formula  space group  functional  remark  formation energy from the elements [eV per atom]  lab value
Ni$_{2}$TaAl$_{3}$  Cmmm  PBEsol  -  -0.37  -
Ta$_{2}$InC  P6$_{3}$/mmc  SevenNet-0 (machine-learned potential)  -  -0.43  -
HfZr$_{2}$S$_{6}$  C2/m  mBEEF  doubtful: it includes the strain energy of another functional's geometry  -1.72  -
Sr$_{3}$Ca$_{2}$ZnN$_{3}$Cl$_{3}$  Cm  mBEEF  -  -1.49  -
NiAu2  I4/mmm  r2SCAN  -  0.08  -
Au$_{2}$Cu$_{3}$In  P-6m2  r2SCAN  -  0.13  -
KNa$_{2}$POS$_{3}$  Cm  SOGGA  doubtful: it includes the strain energy of another functional's geometry  -1.23  -
Bi$_{2}$Te$_{2}$Se  Cm  rVV10  -  -0.27  Bi2Te2Se (R-3m): formation enthalpy -102 kJ/mol (at 298 K, by electromotive force measurements)
CdZnSi$_{2}$As$_{4}$  I-4  HSE06  -  -0.24  -
Ir$_{3}$RhIn$_{4}$  Im-3m  HSE06  -  -0.31  -
KBaSrLa$_{3}$Ca$_{6}$  I4mm  PBEsol  -  0.14  -
Sc$_{4}$TiVPt$_{6}$  C2/m  PBEsol  -  -0.97  -